Calculated properties

We ran r2SCAN+rVV10 on Cd2ZnSe3 in Imm2 and found that its dE_g/dP is 43.2 meV/GPa, its calculated change in band gap per unit volumetric strain is -2.51 eV, its calculated volume deformation potential of the minimum direct band gap is -2.51 eV and its B is 58.1 GPa.

We ran r²SCAN on Sr2RhSnO6 in P21/c and found that its dE_g/dP is -1.9 meV/GPa, its calculated change in band gap per unit volumetric strain is 0.32 eV, its calculated volume deformation potential of the minimum direct band gap is 0.58 eV, its normalized volume derivative of the magnetic moment, (V/M)(dM/dV) is 0.42 and its B is 167 GPa.

We ran r²SCAN on clinopyroxene ZnSiO3 in C2/c and found that its dE_g/dP is 28.8 meV/GPa, its calculated change in band gap per unit volumetric strain is -1.95 eV and its B is 67.8 GPa. As measured, it has a bulk modulus of 73.9 GPa (single crystal, single-crystal X-ray P-V data to 1.92 GPa).

When Sr2MgSnS5 in Cmc21 is calculated with r²SCAN, the dE_g/dP is -7.6 meV/GPa, the calculated change in band gap per unit volumetric strain is 0.32 eV, the calculated volume deformation potential of the minimum direct band gap is 0.32 eV and the B is 41.8 GPa.

We ran r2SCAN+U on Ba2CrF6 in Cmce and found that its dE_g/dP is -71.5 meV/GPa, its calculated change in band gap per unit volumetric strain is 4.30 eV, its calculated volume deformation potential of the minimum direct band gap is 4.19 eV, its normalized volume derivative of the magnetic moment, (V/M)(dM/dV) is 0.03 and its B is 60.2 GPa.

When Ca2FeAl2Si4BO16 in P-1 is calculated with r2SCAN+U, the dE_g/dP is 9.8 meV/GPa, the calculated change in band gap per unit volumetric strain is -1.23 eV, the calculated volume deformation potential of the minimum direct band gap is -1.45 eV, the normalized volume derivative of the magnetic moment, (V/M)(dM/dV) is 0.01 and the B is 125 GPa.

When copper metasilicate (CuSiO3) in Pmma is calculated with r2SCAN+rVV10, the dE_g/dP is 6.6 meV/GPa, the calculated change in band gap per unit volumetric strain is -0.32 eV, the calculated volume deformation potential of the minimum direct band gap is -0.45 eV, the normalized volume derivative of the magnetic moment, (V/M)(dM/dV) is 0.04 and the B is 47.7 GPa.

When BaZnCl4 in Pbcn is calculated with r2SCAN+rVV10, the dE_g/dP is 36.6 meV/GPa, the calculated change in band gap per unit volumetric strain is -1.03 eV, the calculated volume deformation potential of the minimum direct band gap is -1.03 eV and the B is 28.2 GPa.

When C5H4O2N4 in P-1 is calculated with r2SCAN+rVV10, the dE_g/dP is -96.1 meV/GPa, the calculated change in band gap per unit volumetric strain is 1.57 eV, the calculated volume deformation potential of the minimum direct band gap is 1.30 eV and the B is 16.4 GPa.

When diaboleite (Pb2Cu(OH)4Cl2) is calculated with r2SCAN+rVV10, the dE_g/dP is -36.0 meV/GPa, the calculated change in band gap per unit volumetric strain is 1.42 eV, the calculated volume deformation potential of the minimum direct band gap is 1.34 eV, the normalized volume derivative of the magnetic moment, (V/M)(dM/dV) is 0.02 and the B is 39.4 GPa.

We ran r2SCAN+rVV10 on C9H9NO3S in P-1 and found that its dE_g/dP is -122 meV/GPa, its calculated change in band gap per unit volumetric strain is 1.49 eV, its calculated volume deformation potential of the minimum direct band gap is 1.48 eV and its B is 12.2 GPa.

We ran r²SCAN on CoAuS2 in P63/mmc and found that its dE_g/dP is -11.4 meV/GPa, its calculated change in band gap per unit volumetric strain is 1.25 eV, its calculated volume deformation potential of the minimum direct band gap is 0.32 eV and its B is 109 GPa.

When TiRuZn in I4mm is calculated with r²SCAN, the dE_g/dP is -7.8 meV/GPa, the calculated change in band gap per unit volumetric strain is 1.34 eV, the calculated volume deformation potential of the minimum direct band gap is -1.27 eV and the B is 173 GPa.

When Al2BiP in I-42d is calculated with r2SCAN+rVV10, the dE_g/dP is -18.5 meV/GPa, the calculated change in band gap per unit volumetric strain is 1.23 eV, the calculated volume deformation potential of the minimum direct band gap is 1.23 eV and the B is 66.3 GPa.

When C8H9BrOS in P-1 is calculated with r2SCAN+rVV10, the dE_g/dP is -146 meV/GPa, the calculated change in band gap per unit volumetric strain is 1.68 eV, the calculated volume deformation potential of the minimum direct band gap is 1.96 eV and the B is 11.6 GPa.

When SrCoAsO6 in P312 is calculated with r2SCAN+U, the dE_g/dP is -2.1 meV/GPa, the calculated change in band gap per unit volumetric strain is 0.23 eV, the calculated volume deformation potential of the minimum direct band gap is 0.32 eV, the normalized volume derivative of the magnetic moment, (V/M)(dM/dV) is 0.54 and the B is 110 GPa.

We ran r²SCAN on NaLi2Cu2O4 in C2/m and found that its dE_g/dP is -5.7 meV/GPa, its calculated change in band gap per unit volumetric strain is 0.34 eV, its calculated volume deformation potential of the minimum direct band gap is 0.29 eV, its normalized volume derivative of the magnetic moment, (V/M)(dM/dV) is 0.11 and its B is 58.9 GPa.

We ran r2SCAN+rVV10 on Tm2MgSe4 in Fd-3m (remark: 4f levels left out) and found that its dE_g/dP is -26.0 meV/GPa, its calculated change in band gap per unit volumetric strain is 1.59 eV, its calculated volume deformation potential of the minimum direct band gap is 1.59 eV and its B is 61.3 GPa.

When Tl3Al7S12 in P21 is calculated with r²SCAN, the dE_g/dP is -160 meV/GPa, the calculated change in band gap per unit volumetric strain is 3.99 eV, the calculated volume deformation potential of the minimum direct band gap is 3.42 eV and the B is 24.9 GPa.

When Y3GaSe6 in Cmc21 is calculated with r2SCAN+rVV10, the dE_g/dP is -19.9 meV/GPa, the calculated change in band gap per unit volumetric strain is 1.18 eV, the calculated volume deformation potential of the minimum direct band gap is 2.02 eV and the B is 59.6 GPa.

When Fr2TlBiI6 in Fm-3m is calculated with r2SCAN+rVV10, the dE_g/dP is -325 meV/GPa, the calculated change in band gap per unit volumetric strain is 5.07 eV, the calculated volume deformation potential of the minimum direct band gap is 5.07 eV and the B is 15.6 GPa.

We ran r²SCAN on LiEu3SiO4Cl3 in Pmna and found that its dE_g/dP is 36.4 meV/GPa, its calculated change in band gap per unit volumetric strain is -1.76 eV, its calculated volume deformation potential of the minimum direct band gap is -1.70 eV, its normalized volume derivative of the magnetic moment, (V/M)(dM/dV) is 0.01 and its B is 48.3 GPa.

We ran r2SCAN+rVV10 on C6H6LaNO8S in P-1 and found that its dE_g/dP is 5.9 meV/GPa, its calculated change in band gap per unit volumetric strain is -0.22 eV, its calculated volume deformation potential of the minimum direct band gap is -0.38 eV and its B is 36.5 GPa.

When MnInF3 in P-1 is calculated with r2SCAN+U+rVV10, the dE_g/dP is -171 meV/GPa, the calculated change in band gap per unit volumetric strain is 5.21 eV, the normalized volume derivative of the magnetic moment, (V/M)(dM/dV) is 0.01 and the B is 30.4 GPa.

We ran r2SCAN+rVV10 on CoTaS4 in Pmn21 and found that its dE_g/dP is -81.0 meV/GPa, its calculated change in band gap per unit volumetric strain is 2.63 eV, its calculated volume deformation potential of the minimum direct band gap is 1.71 eV and its B is 32.5 GPa.

When YCd4O(BO3)3 in Cm is calculated with r²SCAN, the dE_g/dP is 32.1 meV/GPa, the calculated change in band gap per unit volumetric strain is -4.06 eV, the calculated volume deformation potential of the minimum direct band gap is -4.81 eV and the B is 127 GPa.

When YInSe3 in P3m1 is calculated with r2SCAN+rVV10, the dE_g/dP is 104 meV/GPa, the calculated change in band gap per unit volumetric strain is -3.52 eV, the calculated volume deformation potential of the minimum direct band gap is -3.52 eV and the B is 33.9 GPa.

When (H3O)AsF6 in P-1 is calculated with r2SCAN+rVV10, the dE_g/dP is 44.9 meV/GPa, the calculated change in band gap per unit volumetric strain is -0.83 eV, the calculated volume deformation potential of the minimum direct band gap is -1.07 eV and the B is 18.4 GPa.

We ran r2SCAN+U+rVV10 on TlFeBr3 in Pnma and found that its dE_g/dP is -98.3 meV/GPa, its calculated change in band gap per unit volumetric strain is 2.76 eV, its calculated volume deformation potential of the minimum direct band gap is 3.04 eV, its normalized volume derivative of the magnetic moment, (V/M)(dM/dV) is 0.02 and its B is 28.1 GPa.

When InSn4As5 in R3m is calculated with r2SCAN+rVV10, the dE_g/dP is -78.0 meV/GPa, the calculated change in band gap per unit volumetric strain is 1.54 eV, the calculated volume deformation potential of the minimum direct band gap is 1.55 eV and the B is 19.7 GPa.

We ran r2SCAN+rVV10 on OsCl2F2 in Cmmm and found that its dE_g/dP is -57.8 meV/GPa, its calculated change in band gap per unit volumetric strain is 1.23 eV, its calculated volume deformation potential of the minimum direct band gap is 1.40 eV, its normalized volume derivative of the magnetic moment, (V/M)(dM/dV) is 0.17 and its B is 21.3 GPa.

We ran r²SCAN on LaAuOTe in Cmme and found that its dE_g/dP is -24.9 meV/GPa, its calculated change in band gap per unit volumetric strain is 1.77 eV, its calculated volume deformation potential of the minimum direct band gap is 1.99 eV and its B is 71.1 GPa.